With r2SCAN, we obtain for Ag3Pt2La2 (space group C2/m) a volume of 22.2 Å³/atom.

Calculations on OsU3Cs2O12 (space group R-3m) with r2SCAN yield a states at the Fermi level of 0.51 per eV per atom.

With r2SCAN+rVV10, we obtain for FeInO (space group P4/mmm) a field gradient Vzz (O) of -4.02 ×10²¹ V/m², a field gradient's asymmetry (O) of 0.09, a quadrupole coupling size (O) of 2.49 MHz and a highest NQR line (O) of 0.745 MHz.

With r2SCAN+U, we obtain for CuO (space group C2/m) a field gradient Vzz (O) of -1.00 ×10²¹ V/m², a field gradient's asymmetry (O) of 0.76, a quadrupole coupling size (O) of 0.618 MHz and a highest NQR line (O) of 0.170 MHz.

When ZrO2 (monoclinic, P21/c) is measured, the smallest direct gap is 5.3 eV (electron energy loss spectroscopy). When ZrO2 (phase not stated) is measured, the band gap is 5.8 eV (gate oxide). With HSE06, we obtain for ZrO2 (space group Pnma) a calculated least direct gap of 5.46 eV and a calculated band gap with spin-orbit coupling of 5.10 eV.

Calculations on InPd14Sb (space group P4/mmm) with r2SCAN yield a states at the Fermi level of 0.88 per eV per atom.

With r2SCAN, we obtain for Hf3Mg2Sc2 (space group Cmmm) a states at the Fermi level of 1.13 per eV per atom.

Calculations on PdZr3Sc3Te2 (space group P-62m) with r2SCAN yield a width of hyperbolic range of 0.00 eV and a mean interband ε2 from 800 to 2500 nm of 35.